[HSE06@PBE] 2H-SiC [P63mc], +2.4% uniaxial strain along [1-100]: calculated smallest valence-to-conduction band gap at the same k-point = 4.863 eV [observed: unstrained SiC (cubic, F-43m): smallest direct gap 6.0 eV (300 K)]
[AM05] SiMoN2F4 [Amm2]: calculated smallest valence-to-conduction band gap at the same k-point = 2.432 eV
[GW (G0W0@PBE)] cesium trifluorozincate [#221]: calculated smallest valence-to-conduction band gap at the same k-point = 7.458 eV
[PBEsol+D3(BJ)] germanium carbide [#194], started as P63/mmc: calculated smallest valence-to-conduction band gap at the same k-point = 1.025 eV
[PBEsol] ordered Sn0.5Ge0.5Bi2Te4, freestanding sheet, -1% uniaxial strain along a shortest lattice vector: calculated smallest valence-to-conduction band gap at the same k-point = 0.887 eV
[GLLB-SC] GeSi2 [Cm]: calculated smallest valence-to-conduction band gap at the same k-point = 0.822 eV
[PBEsol] MgInSe2I [#10]: calculated smallest valence-to-conduction band gap at the same k-point = 0.791 eV
[LDA] zinc-blende aluminium antimonide, on the lattice of GaSb: calculated smallest valence-to-conduction band gap at the same k-point = 1.437 eV [observed: unstrained AlSb (zincblende, F-43m): smallest direct gap 2.2 eV (300 K)]
[HSEsol] wurtzite boron monophosphide [#186]: calculated smallest valence-to-conduction band gap at the same k-point = 3.599 eV [observed: BP (F-43m): smallest direct gap 4.25 eV (film, photo- and electroreflectance)]
[r²SCAN] CaPbZr2O6 [#99]: calculated smallest valence-to-conduction band gap at the same k-point = 3.954 eV
[HSE06] cubic SrF2 [Fm-3m]: calculated smallest valence-to-conduction band gap at the same k-point = 8.925 eV
[PBE] YAl3O6 [#12], -2.4% biaxial strain in the (001) plane: calculated smallest valence-to-conduction band gap at the same k-point = 4.712 eV
[GW (G0W0@PBE)] c-elemental silicon: calculated smallest valence-to-conduction band gap at the same k-point = 3.185 eV [observed: smallest direct gap 3.4 eV (298 K, at Γ)]
[PBE+D3(BJ)] BaGeCO [#156], on the lattice of PbGeCO (remark: doubtful: the gap is so narrow that the bands may be crossed or inverted): calculated smallest valence-to-conduction band gap at the same k-point = 0.622 eV
[optB88-vdW] YAgO2 [#194]: calculated smallest valence-to-conduction band gap at the same k-point = 2.674 eV
[HSE06] tetragonal perovskite barium titanium oxide, -1% uniaxial strain along [100]: calculated smallest valence-to-conduction band gap at the same k-point = 3.706 eV [observed: unstrained BaTiO3 (P4mm): smallest direct gap 3.05 eV (298 K, optical absorption)]